Computed values

ordered Ba₀.₅Sr₀.₅Zr₄Tc₃Bi (Pmma)
functional: DFT (r2SCAN)
incompressibility: 74 GPa

olivine-type CaYGaO₄ (Pnma)
functional: DFT (r2SCAN)
incompressibility: 129 GPa

CaY₆Nb₆O₁₈ (R3̄)
functional: DFT (r2SCAN)
incompressibility: 136 GPa

Zn₂SI₂ (P3m1)
functional: r²SCAN+rVV10
incompressibility: 33 GPa

La₄FeGa₃O₁₂ (R3̄c)
functional: r²SCAN+U
incompressibility: 186 GPa

La₄ScAu₂Bi (I4/mcm)
functional: r²SCAN+rVV10
incompressibility: 52 GPa

LiLaPd6B (F-43m)
functional: DFT-PBEsol
incompressibility: 141 GPa

ordered In₀.₇₅Ga₀.₂₅N (P6₃mc)
functional: r²SCAN+rVV10
incompressibility: 156 GPa

BaSnO (P4/nmm)
functional: r²SCAN+rVV10
incompressibility: 50 GPa

BaTi₂AlO (P4/nmm)
functional: DFT (r2SCAN)
incompressibility: 66 GPa

ordered GeTe₀.₅Se₀.₅ (R3̄m)
functional: r²SCAN+rVV10
incompressibility: 59 GPa
expt.: GeTe0.5Se0.5 (alloy, R3m): bulk modulus 43 GPa (synchrotron powder XRD in a diamond anvil cell)

PbCdAl₂Hf₉N₆ (P3m1)
functional: DFT-PBEsol
incompressibility: 160 GPa

RbNa₂ (Fd3̄m)
functional: DFT (r2SCAN)
incompressibility: 5 GPa

Nb₂WMo₂O₁₄ (Cm)
functional: r²SCAN+rVV10
incompressibility: 88 GPa

TiOsO3 (R-3)
functional: r²SCAN+U+rVV10
incompressibility: 256 GPa

Sc₁₁Te₁₆ (C2/m)
functional: r²SCAN+rVV10
incompressibility: 39 GPa

MoO₂ (P2₁)
functional: DFT (r2SCAN)
incompressibility: 227 GPa

Na₂HgGeS₄ (I4̄)
functional: DFT (r2SCAN)
incompressibility: 33 GPa

V₂Mn₃Co (P4/mmm)
functional: DFT (r2SCAN)
incompressibility: 125 GPa

Li5AuO4 (C2/m)
functional: DFT (r2SCAN)
incompressibility: 84 GPa

ScSbO₃ (Pnma)
functional: DFT (r2SCAN)
incompressibility: 139 GPa

Ni2SnSb (Pmmn)
functional: r²SCAN+rVV10
incompressibility: 133 GPa

Ti4VN5 (I4/m)
functional: DFT (r2SCAN)
incompressibility: 287 GPa

Pd₆Zn₂B (I4/m)
functional: DFT (r2SCAN)
incompressibility: 168 GPa